First-principles data

| Crystal | Space group | Case | Functional | Remark | Result | experimental value |
|---|---|---|---|---|---|---|
| Cu | - | - | PBEsol | - | D(E) averaged from about 0.2 eV below to about 0.2 eV above EF 0.297 states/eV per atom; Fermi velocity averaged over the Fermi surface 10.96 10⁵ m/s; Tm 1409 K | melting point = 1358 K (CRC Handbook value) |
| Mn3Ge | Pm-3m | - | MS2 | - | D(E) averaged from about 0.2 eV below to about 0.2 eV above EF 1.160 states/eV per atom; Fermi velocity averaged over the Fermi surface 1.843 10⁵ m/s; spin polarization around the Fermi energy 13.37 %; largest local spin magnetic moment μ_spin 1.976 μB | ordered moment = 0.87 μB (powder, for Mn, saturation magnetisation per Mn) |
| ordered TiCl1.5I1.5 | Pm, monoclinic | - | PBE+D3(BJ) | doubtful | D(E) averaged from about 0.2 eV below to about 0.2 eV above EF 0.509 states/eV per atom; spin polarization around the Fermi energy 38.57 % | - |
| Cs2TeBrF6 | Fm-3m | - | r2SCAN | - | D(E) averaged from about 0.2 eV below to about 0.2 eV above EF 0.406 states/eV per atom | - |
| Al2Ir | P4/mmm, tetragonal | - | LDA | - | D(E) averaged from about 0.2 eV below to about 0.2 eV above EF 0.317 states/eV per atom; Fermi velocity averaged over the Fermi surface 8.615 10⁵ m/s | - |
| FeSbTe4 | P2/m, monoclinic | [010]–[001] shear strain: +5.4% | r2SCAN | - | D(E) averaged from about 0.2 eV below to about 0.2 eV above EF 0.494 states/eV per atom | - |
| InNbTiC | P63mc, hexagonal | - | r2SCAN | - | D(E) averaged from about 0.2 eV below to about 0.2 eV above EF 0.320 states/eV per atom | - |
| TaWMo2P4 | Amm2 | +1% biaxial strain in the (001) plane | r2SCAN | - | D(E) averaged from about 0.2 eV below to about 0.2 eV above EF 0.442 states/eV per atom; energy relative to the unstrained structure 4.192 meV per atom; mean in-plane stress σ∥ (positive = tensile) 4.583 GPa | - |
| RuWN | P4/nmm, tetragonal | uniaxially strained by -1.2% along [100] | LDA | - | D(E) averaged from about 0.2 eV below to about 0.2 eV above EF 0.713 states/eV per atom | - |
| NiSrOTe | Cmcm, orthorhombic | under 4 GPa | r2SCAN+SOC | doubtful: the average over energy may be far from the value at the Fermi level itself, and can even change the other way | D(E) averaged from about 0.2 eV below to about 0.2 eV above EF 0.272 states/eV per atom | - |
| GaC | P63/mmc, hexagonal | in the NbC lattice | WC | - | D(E) averaged from about 0.2 eV below to about 0.2 eV above EF 0.475 states/eV per atom; Fermi velocity averaged over the Fermi surface 6.072 10⁵ m/s | - |
| TaP | Fm-3m, cubic | - | PBE | - | D(E) averaged from about 0.2 eV below to about 0.2 eV above EF 0.687 states/eV per atom; Fermi velocity averaged over the Fermi surface 7.259 10⁵ m/s | - |
| BaMnPd2 | P4/mmm | - | PBEsol | - | D(E) averaged from about 0.2 eV below to about 0.2 eV above EF 0.482 states/eV per atom; Fermi velocity averaged over the Fermi surface 4.596 10⁵ m/s; spin polarization around the Fermi energy 12.28 %; largest local spin magnetic moment μ_spin 3.977 μB | - |
| FeMnSe2 | P-4m2, tetragonal | - | rev-vdW-DF2 | - | D(E) averaged from about 0.2 eV below to about 0.2 eV above EF 0.859 states/eV per atom; Fermi velocity averaged over the Fermi surface 2.406 10⁵ m/s; spin polarization around the Fermi energy 7.00 %; largest local spin magnetic moment μ_spin 1.682 μB | - |
| Cu3Sn | P-6m2 | on the lattice of Au3Sn | PBE | - | D(E) averaged from about 0.2 eV below to about 0.2 eV above EF 0.366 states/eV per atom | - |
| NiCoTiSi6 | P3m1, trigonal | - | AM05 | doubtful: the average over energy may be far from the value at the Fermi level itself, and can even change the other way | D(E) averaged from about 0.2 eV below to about 0.2 eV above EF 0.250 states/eV per atom | - |